Calculated properties

Calculations on an aluminum-on-tin substitution in UAu$_2$Sn [#166] (substitution level 1/8) with r2SCAN (remark: doubtful: the cells may be in different spin or electronic states, so their differences needn't come from the stated change) yield a density of states within about 0.4 eV of the Fermi energy of 0.635 states/eV per atom and a max. atomic spin moment m$_s$ of 2.569 Bohr magnetons.
Calculations on a lead-on-indium substitution in Hf$_5$In$_2$ [#2] (substitution level 1/8) with HSE06 yield a density of states within about 0.4 eV of the Fermi energy of 0.668 states/eV per atom.
With HLE17, we obtain for RbPt2Se3 [R-3m] a computed energy gap of 1.3 eV.
Calculations on Bi substituting for Se in Cs2SeF2Cl4 [I4/mmm] (1 in 4) with PBEsol yield a net spin magnetisation per cell of 1 Bohr magnetons and a max. atomic spin moment m$_s$ of 0.131 Bohr magnetons.
Calculations on a neutral vacant magnesium site in MgSb$_4$Te$_7$ [#164] (48-atom supercell, referenced to the pure elements) with PBEsol+D3(BJ) (remark: doubtful: it includes the strain energy of another functional's geometry) yield an E$_{form}$ of 2.5 eV.
With HSE06, we obtain for an iridium-on-palladium substitution in Ba$_4$PdP$_2$ [#122] (substitution level 1/4) (remark: doubtful: it includes the strain energy of another functional's geometry) a ΔE$_{sub}$ of 2.4 eV.
With PET-OMat-S (machine-learned potential), we obtain for Ta4Ni3PtSi4 [P-43m] a polycrystalline shear wave velocity of 2.339 km/s and a Debye temperature (elastic) of 312.3 K.
With HSE06, we obtain for a neutral Ga vacancy (site 1 of 3) in Ca2Au3Ga4Al [P-4m2] (30-atom cell, from the pure elements) (remark: doubtful: it includes the strain energy of another functional's geometry) an E$_{form}$ of 1.1 eV.
Calculations on the (001) surface of WCr [#74] (d$_{slab}$ = 12.8 Å) with HSE06 (remark: doubtful: it includes the strain energy of another functional's geometry) yield a specific surface energy of 3.6 J m-2.
With vdW-DF-C09, we obtain for a sulfur-on-tellurium substitution (site 5 of 7) in Cd$_4$Hg$_3$Te$_7$ [#5] (substitution level 1/14) (remark: doubtful: it includes the strain energy of another functional's geometry) a ΔE$_{sub}$ of -0.6 eV.
Calculations on the (001) surface of YCu$_4$ [#139] (d$_{slab}$ = 6.7 Å) with HISS yield a work function of 3.4 eV.
In experiments on NaOsO3 (Pnma), the Debye temperature is 462 K (from the low-temperature heat capacity, on a compressed powder). Calculations on orthorhombic perovskite NaOsO$_3$ with PBEsol yield a Debye temperature (elastic) of 502.8 K.
Calculations on ZrTi$_3$Fe$_2$As$_3$ [#38] with PBEsol yield a mean atomic volume of 15 Å^3/atom.
Calculations on the (100) surface of ordered InP$_{0.6}$As$_{0.4}$ [#5] (d$_{slab}$ = 14.1 Å) with r2SCAN yield a specific surface energy of 0.9 J m-2.
Calculations on Hg substituting for Au in a sheet of SnAu2F8 (1 in 6) with HSE12s yield an electron affinity χ of 7.6 eV.
Calculations on BaLaCuO$_4$ [#42] with r2SCAN yield a mean atomic volume of 14 Å^3/atom.
Calculations on S substituting for O (2-fold site) in In6TeO12 [R-3] (4.17% S) with PBEsol yield a 50th-percentile optical transition energy of 7.181 eV.
With r2SCAN, we obtain for ordered ZrTe$_{0.5}$Se$_{0.5}$ [#26] a computed energy gap of 0.0 eV.
With HSE06, we obtain for Sn substituting for Ge (site 4 of 5) in Ge5Si7 [Pmm2] (10% Sn) a computed largest energy gap near the Fermi level of 0.866 eV and a computed occupied-unoccupied gap of 0.866 eV.
Calculations on Mn$_3$TeO$_8$ [#12] with r2SCAN+rVV10 (remark: not the ground state) yield a spin polarization around the Fermi energy of 96.94 %.
Calculations on a sheet of WSSe [Pmma] (4 layers) with PBEsol yield a VBM depth below vacuum of 5.0 eV.
Calculations on Ge substituting for Pt in PtTe [R-3m] (1 in 14) with LDA (remark: doubtful: it includes the strain energy of another functional's geometry) yield a ΔE$_{sub}$ of 0.9 eV.
In the lab, YSi2 (P6/mmm) shows a = 3.83, c = 4.14 Å (diffraction). Calculations on YSi2 [P6/mmm] with r2SCAN yield a lattice parameter a of 4.081 angstrom and a unit cell dimension c of 3.981 angstrom.
With r2SCAN, we obtain for Ta$_4$W$_3$ [#8] a formation energy from the elements of -0.1 eV per atom.
Calculations on nickel at a substitutional site in face-centered cubic rhodium (substitution level 1/27) with MACE-MPA-0 (machine-learned potential) yield a ΔE$_{sub}$ of 0.2 eV.
With PBEsol, we obtain for ordered AgGa$_2$AsSe$_{0.5}$S$_{1.5}$ [#5] a formation energy from the elements of -0.4 eV per atom.
With LDA, we obtain for the (11$\bar{2}$0) surface of CuPt-ordered In$_{0.5}$Ga$_{0.5}$Sb [#160] (d$_{slab}$ = 4.5 Å) (remark: doubtful: it includes the strain energy of another functional's geometry) a specific surface energy of 0.5 J m-2.
With r2SCAN, we obtain for an arsenic-on-nitrogen substitution (site 4 of 4) in ordered Ga$_{0.75}$Al$_{0.25}$N [#160] (substitution level 1/16) a lattice parameter a of 3.217 angstrom, a unit cell dimension c of 31.45 angstrom, a ⟨d$_{NN}$⟩ (dopant site, 4-fold coordination) of 2.222 angstrom and a relative variation of the volume per atom of 5.465 %.
Calculations on the (010) surface of Au$_3$Ge$_2$ [#2] (d$_{slab}$ = 5.3 Å) with PBEsol yield a density of states within about 0.2 eV of the Fermi energy of 0.404 states/eV per atom.
Calculations on a sheet of CaTlTeI with r2SCAN+D3(BJ) (remark: doubtful) yield a VBM depth below vacuum of 6.3 eV.
With PBEsol, we obtain for a neutral Sc vacancy (13-fold site) in Mg3Sc4Rh [P4/mmm] (32-atom cell) (remark: doubtful) a net spin magnetisation per cell of 0.612 Bohr magnetons.
Calculations on the (100) surface of BaMnP [P4/nmm] (3.8 Å film) with PBEsol+SOC yield a work function of 3.3 eV.